Within HSE06 hybrid DFT, FNSiSnSr6 (F-43m) is found to have a formation energy per atom of -1.10 eV atom⁻¹.

Within HSE06 hybrid DFT, TiCuGeSi (P4/nmm) is found to have a formation energy per atom of -0.38 eV atom⁻¹.

KRhSe2 (P-3m1) was studied in DFT (PBEsol), where its formation energy per atom equals -0.74 eV atom⁻¹.

CaGa2In2 (P-3m1) was studied in DFT (PBEsol), where its formation energy per atom equals -0.22 eV atom⁻¹.

Within r2SCAN+D4, TlGa3O4Cl4 (Fmm2) is found to have a formation energy per atom of -1.52 eV atom⁻¹.

Pd2Zr (Fddd) was studied in DFT-LDA, where its formation energy per atom equals -0.79 eV atom⁻¹.

Within DFT-LDA, SnSiTe3 (P-31m) is found to have a formation energy per atom of -0.14 eV atom⁻¹.

BiMnO6Sb (P312) was studied in SCAN (remark: doubtful: it includes the strain energy of another functional's geometry), where its formation energy per atom equals -1.35 eV atom⁻¹.

Zr2VW (R-3m) was studied in r2SCAN meta-GGA, where its formation energy per atom equals 0.11 eV atom⁻¹.

perovskite KO3Ta (optimized from Pm-3m input geometry) was studied in RPA@r2SCAN (remark: doubtful: it includes the strain energy of another functional's geometry), where its formation energy per atom equals -2.88 eV atom⁻¹. Experiment gives it a formation enthalpy of -1408 kJ/mol (perovskite, powder, calorimetry).

AsCo5Mn (P4/mmm) was studied in HSE06 hybrid DFT (remark: doubtful), where its formation energy per atom equals -0.08 eV atom⁻¹.

Si4TaTi (Cm) was studied in MS2 (remark: doubtful: it includes the strain energy of another functional's geometry), where its formation energy per atom equals 0.03 eV atom⁻¹.